With PBEsol+D3(BJ), we obtain for tetragonal Ba2AgAu4As3 (P-4m2) (lattice parameters set to Ba2AgAu4Sb3 values) a density of states within about 0.2 eV of the Fermi level of 0.320 states/eV per atom. Calculations on monoclinic V10AgAu (C2/m) with HSE yield a volume of 13.7 Å³/atom. With HISS, we obtain for orthorhombic MgO2 (Immm) a calculated smallest direct gap of 6.961 eV. Measurements on MgO2 (Pa-3) find an optical gap of 4.41 eV (nanostructure, UV-Vis absorption). Calculations on chalcopyrite ZnSnP2 (I-42d) with N12 yield an energy of formation of -0.20 eV/atom. Experimentally, ZnSnP2 (I-42d) has a formation enthalpy of -86.6 kJ/mol. With AM05, we obtain for tetragonal HfZrSi2O8 (I-4) a calculated band gap of 4.27 eV. With GGA-PBEsol, we obtain for Fr2LuAgI2Br4 (I4/mmm) a hole mass (harmonic mean over directions) of 0.518 m_e and a highest zone-centre vibration of the computed cell of 169.8 cm⁻¹. With r²SCAN, we obtain for InGa2AlAs4 (Amm2) a volume of 24.2 Å³/atom. Calculations on Zn3Si (P63/mmc) with r²SCAN yield a volume of 15.0 Å³/atom.